Ti2W8Se13S16 (P-1) | r2SCAN+rVV10 | formation energy from the elements -0.72 eV/atom
Ti<sub>5</sub>Cu<sub>2</sub>O<sub>12</sub> (100) surface (#14) | r2SCAN+U+rVV10 | ionisation energy 6.17 eV
paramontroseite vanadium dioxide | r2SCAN | bulk elastic modulus 90 GPa [experiment: VO2 (monoclinic M1, P21/c): bulk modulus 213 GPa (300 K, high-pressure powder XRD)]
W<sub>12</sub>Y<sub>11</sub>SiO<sub>48</sub> (#1) | r2SCAN+U | ρ 7.11 g/cc | energy relative to competing phases 89 meV per atom
SnCdAs<sub>4</sub> (#62) | r2SCAN+rVV10 | modulus of rigidity 15 GPa | E 38 GPa
Cd4Zn4S7 (F-43m) | r2SCAN | formation energy from the elements -0.79 eV/atom
Ir<sub>6</sub>Ru<sub>4</sub>Sb<sub>11</sub>Te<sub>9</sub> (001) surface (#1) | RPBE | DFT-RPBE OH adsorption energy 0.98 eV | DFT-RPBE OOH adsorption energy 4.02 eV | DFT-RPBE adsorption energy of OH relative to that of OOH -3.03 eV
SnNiLu (201) surface (#62), no spin | r2SCAN | electron work function 3.78 eV
ScMgCu<sub>2</sub>Sr<sub>2</sub>Ba<sub>2</sub>O<sub>5</sub>TeSeF (#129) | HSE06+D3 | calculated lowest direct bandgap 2.47 eV | ρ 5.98 g/cc
Mo<sub>2</sub>Nb<sub>3</sub>RbO<sub>14</sub> (#164) | HSE06 | calculated E<sub>gap</sub> 3.63 eV
TaAsO<sub>4</sub> (#33) | a fit to the RPA's screening (on r2SCAN's bands) | screening parameter 1.34 Å⁻¹
Al<sub>3</sub>ScSiC<sub>4</sub> (#156) | r2SCAN | formation energy from the elements -0.39 eV/atom
AgScTi2Te6 (P-31m) | r2SCAN | formation energy from the elements -0.85 eV/atom
K<sub>3</sub>SbO (110) surface (#2) | r2SCAN+rVV10 | surface energy 0.38 J/m2
Re<sub>2</sub>GeSi<sub>2</sub> (#139), no spin | r2SCAN | ρ 12.34 g/cc | E<sub>coh</sub> per atom 5.82 eV/atom | N(E<sub>F</sub>) 0.216 per eV per atom
Se5S (P1), (010) surface | r2SCAN+rVV10 | surface energy 0.17 J/m2